Sr₂CuNiO₄ (#132) by r2SCAN meta-GGA -> spin polarisation of a current along its best direction 19 %, largest altermagnetic splitting 0.34 eV, mean altermagnetic splitting 0.036 eV, lead of the best altermagnetic order over the best other -28.3 meV per magnetic atom
BiCdO₂I (#11) by r2SCAN+rVV10 -> density 7.30 g/cm³, cohesive energy 3.40 eV/atom
NaIO4 (P3121) by DFT (PBE) -> shear modulus 1.3 GPa, Young's modulus 4 GPa
PrBS₃ (#33) by DFT (PBE) -> formation energy -1.26 eV/atom
Na₂Be₂AsP (#99) by HSEsol -> calculated band gap 2.03 eV
Hf3Ru3SiP2 (P-62m) by DFT (PBE) -> volume 15.3 Å³/atom
AcZn₂GeSi (#129) by r2SCAN+rVV10 -> shear modulus 29 GPa, Young's modulus 78 GPa
LiNbO3 (Fmm2) by HSE06 hybrid DFT -> calculated least direct gap 4.32 eV; vs lab value: LiNbO3 (R3c): smallest direct gap 3.8 eV (single crystal, optical absorption)
CoMnSe2 (R3m) by r2SCAN meta-GGA -> volume 23.0 Å³/atom
MnGe (#194) by r2SCAN meta-GGA -> largest atomic moment 3.31 μB, magnetisation 1.10 T, size of the spin polarisation at Fermi level 25 %, lead of parallel spins over the best other order 26 meV per magnetic atom; vs lab value: MnGe (B20, P213): ordered moment 1.81 μB (for Mn, neutron powder diffraction), saturation moment per atom 0.95 μB (in a saturating field, 5 K, approximate; field-induced technical saturation above about 13 T, helimagnet, magnetization curves)
CdTi2Cl6 (C2) by r2SCAN+U+rVV10 -> formation energy -1.65 eV/atom
CaB2C2 (I4/mcm) by the RPA on formation and cohesion (on PBEsol's orbitals) -> formation energy by the RPA -0.41 eV per atom, cohesive energy by the RPA 5.69 eV per atom
CuMnF₄ (#14) by r2SCAN+U -> calculated least direct gap 1.10 eV
NaMnH₃ (#221) by r2SCAN meta-GGA -> largest atomic moment 3.28 μB, magnetisation 0.99 T, size of the spin polarisation at Fermi level 53 %, lead of parallel spins over the best other order 42 meV per magnetic atom
LiTl2InF6 (Fm-3m) by PBE0 -> calculated least direct gap 5.96 eV, density 6.99 g/cm³, energy above competing phases 20 meV/atom
antifluorite Rb₂O by r2SCAN meta-GGA -> volume 25.6 Å³/atom; vs lab value: volume 25.52 Å³/atom (diffraction)
MgCrO3 (P-1) by r2SCAN+U -> density 4.21 g/cm³, energy above competing phases 68 meV/atom
LiBiTe2 (P-3m1) by rev-vdW-DF2 -> formation energy -0.52 eV/atom
RbAu₂Br₇ (#5) by r2SCAN+rVV10 -> calculated band gap 1.25 eV
LiGa (#227) by r2SCAN meta-GGA -> net magnetic moment 0.00 μB/atom
CaGdTi₃N₅ (#160) by r2SCAN meta-GGA -> shear modulus 154 GPa, Young's modulus 373 GPa
RbBiFe2O5 (Pbcn) by r2SCAN+rVV10 -> formation energy -1.68 eV/atom
KTl₂Ag₃S₃ (#194) by r2SCAN+rVV10 -> volume 23.7 Å³/atom
CaMn4O8 (Pmmn) by r2SCAN+U -> volume 12.6 Å³/atom